GFN1-xTB (tight binding) run on fcc Ir (space group Fm3̄m, no. 225) finished: bulk modulus B = 211 GPa; vs measured: bulk modulus 341 GPa (fcc, powder, 300 K, XRD in diamond-anvil cell)
PBEsol run on cubic ZrN finished: bulk modulus B = 270 GPa; vs measured: bulk modulus 248 GPa
PBEsol run on Al₂InBN₄ (space group P4̄2m, no. 111), uniaxially strained by +1% along [001] finished: bulk modulus B = 207 GPa
PBE run on palladinite (PdO) finished: bulk modulus B = 158 GPa
PET-OMAD-S (machine-learned potential) run on CdCl₂ (space group Pnnm, no. 58), with the lattice vectors of CaCl₂ finished: bulk modulus B = 16 GPa
PBEsol run on SiSn (space group Imm2) finished: bulk modulus B = 57 GPa
PBEsol run on ZnGeN2 (space group R-3m), +0.5% biaxial strain in the (0001) plane finished: bulk modulus B = 209 GPa
PBEsol run on Al2PSb (space group P3m1) finished: bulk modulus B = 65 GPa